DFT results

BaRh2Sn [P63/mmc], (10-10) surface, 3.9 Å film; r2SCAN; density of states within about 0.2 eV of the Fermi energy 0.978 states/eV per atom
orthorhombic InS [Pnnm]; v2-sregTM (remark: doubtful: the k-points may have missed a band edge, or a crossing of bands); calculated widest gap in the density of states around EF 1.416 eV; calculated E_LUMO − E_HOMO 1.416 eV [lab value: band gap = 2.11 eV (orthorhombic, single crystal, 10 K, optical absorption)]
ZrMn2B2(100) [I4/mmm, No. 139], 6.7 Å thick film; r2SCAN; density of states within about 0.2 eV of the Fermi energy 0.386 states/eV per atom; degree of spin polarisation around EF -18.01 %; maximum local spin moment 3.575 μ_B
Ca3VN3(001) [Cmcm, No. 63], 12.5 Å thick film; r2SCAN+D3(BJ); ionisation energy 2.97 eV
Mg2Zn3S4Se(100) [I-4m2, No. 119], 5.8 Å thick film; HSE06; conduction band minimum below the vacuum level 3.11 eV
CaLaPTe(11-20) [R3m, No. 160], 10.8 Å thick film; HSE06; ionisation energy 4.21 eV
Mg2Ir3Zn3 [Amm2, No. 38]; SCAN+rVV10 (remark: doubtful: it includes the strain energy of another functional's geometry); enthalpy of formation -0.29 eV/atom
GdPdBi, (110) film, about 12 Å thick, with Y for the outermost Gd; HSE06; calculated band-gap energy 0.00 eV
Sc2V2O7 [C2/m, No. 12], Mn atom occupying a Sc lattice site, 1 in every 6 substituted; r2SCAN; calculated widest gap in the density of states around EF 0.971 eV; calculated E_LUMO − E_HOMO 0.076 eV
Hf3ZrTiN5 [R3m, No. 160], B atom occupying a N lattice site (site 2 of 5), 1 in every 20 substituted; PBEsol; substitutional energy 2.37 eV
Sr2PtH6 [Cmce], (110) surface, 10.2 Å film; TASK; ionisation energy 3.83 eV
MgPbSSe [P-6m2, No. 187]; MS2 (remark: doubtful); average electron effective mass 0.71 m₀
SrAu2Sn2(010) [P21/m, No. 11], 4.6 Å thick film; r2SCAN; surface energy γ 0.61 J/m^2
TiTaCo2Al4 [P4mm, No. 99], neutral Ti antisite on the Ta site, vs. pure elements, 32 atoms/cell; vdW-DF (remark: doubtful: it includes the strain energy of another functional's geometry); E_form -0.56 eV
hafnium triselenide [P21/m, No. 11], Lu atom occupying a Hf lattice site, 1 in every 8 substituted; rVV10; density of states within about 0.4 eV of the Fermi energy 0.273 states/eV per atom
24R-carborundum; HSEsol; calculated widest gap in the density of states around EF 2.550 eV; calculated E_LUMO − E_HOMO 2.550 eV [lab value: band gap = 2.73 eV (24-layer polytype, optical)]